First-principles data

HSE06@PBE predicts that InGaS3 (R32) has a computed E_g (direct) of 1.536 eV. Experimentally, InGaS3 (P61) has a band gap of 2.73 eV (imaging spectroscopic ellipsometry).
PBE predicts that rhombohedral ordered Ga0.5Al0.5N (R3m) has a computed E_g (direct) of 2.717 eV.
r2SCAN predicts that Zr2GeSiO8 (P3) (+1.5% uniaxial strain along [11-20]) has a computed E_g (direct) of 5.213 eV.
r2SCAN0 predicts that monoclinic ordered Sc0.875In0.125N (C2/m) has a computed E_g (direct) of 3.088 eV.
PBE gives orthorhombic ordered Mg0.25Zn0.75O (Amm2) (uniaxial strain ∥ [100]: -2%) a computed E_g (direct) of 1.241 eV. When Mg0.25Zn0.75O (alloy, P63mc) is measured, the band gap is 3.83 eV (film, optical absorption).
PBE predicts that tetragonal silica (I4/mmm) ((001) in-plane biaxial strain of +0.5%) has a computed E_g (direct) of 5.276 eV. Experiment gives unstrained SiO2 (P42/mnm) an optical gap of 8.75 eV (single crystal, 290 K, optical absorption threshold).
GFN1-xTB (tight binding) predicts that trigonal GeSi5C6 (P31m) ((10-10) in-plane biaxial strain of +0.5%) has a computed E_g (direct) of 2.797 eV.
LAK predicts that hexagonal ordered Si0.5Sn0.5 (P63mc) has a computed E_g (direct) of 0.776 eV.
GLLB-SC predicts that defect chalcopyrite CdGa2Te4 (I-4) has a computed E_g (direct) of 1.756 eV.
LDA predicts that rhombohedral ordered Sn0.5Ge0.5Se (R-3m) ((0001) in-plane biaxial strain of +2.4%) has a computed E_g (direct) of 0.453 eV.
HSE06@PBE predicts that tetragonal water (P42nm) has a computed E_g (direct) of 7.729 eV. In experiments on H2O (ice, P63/mmc), the optical gap is 7.4 eV (ultraviolet absorption edge).
HSE06 gives rhombohedral BaAl2ZrO6 (barium aluminum zirconium oxide) (R32) a computed E_g (direct) of 4.546 eV.
PBE+D3(BJ) gives a free-standing 2D crystal of BiSbTe3 a computed E_g (direct) of 1.035 eV.
rev-vdW-DF2 gives NaAsF4 (R-3m) (on the lattice of NaSbF4) a computed E_g (direct) of 3.795 eV.
GW (G0W0@PBE) gives LiF (Fm-3m) (-0.5% uniaxial strain along [001]) a computed E_g (direct) of 13.31 eV. In the lab, unstrained LiF (Fm-3m) shows a band gap of 14.4 eV.
PBEsol gives tetragonal ScBa2NbO6 (scandium barium niobium oxide) (P4/mmm) a computed E_g (direct) of 0.636 eV.
PBE predicts that trigonal In3P2As (P3m1) (ordering with P3m1 symmetry, 17% of pairs unlike) has a computed E_g (direct) of 0.338 eV.
HSE06@PBE predicts that a free-standing 2D crystal of ordered GeSe0.5Te0.5 (ε_biax = +2% in plane) has a computed E_g (direct) of 1.147 eV.
PBE0@PBE gives rhombohedral ordered Mg0.5Zn0.5Se (R3m) a computed E_g (direct) of 3.344 eV.
PBE gives Y3Sc3InN7 (R3m) a computed E_g (direct) of 0.887 eV.
r2SCAN predicts that rhombohedral GaBN2 (R3m) (pressure: 5 GPa) has a computed E_g (direct) of 3.864 eV.
GW (G0W0@PBE) predicts that cubic Tl2TeCl6 (Fm-3m) (uniaxial strain ∥ [001]: -1%) has a computed E_g (direct) of 3.633 eV.
GW (G0W0@LDA) gives orthorhombic AlInPAs (Pmm2) (pressure: 1.5 GPa) a computed E_g (direct) of 1.391 eV.
HSE06@PBE predicts that 10H-zinc sulfide has a computed E_g (direct) of 3.420 eV. In the lab, ZnS (sphalerite, F-43m) shows a band gap of 3.8 eV (p-type).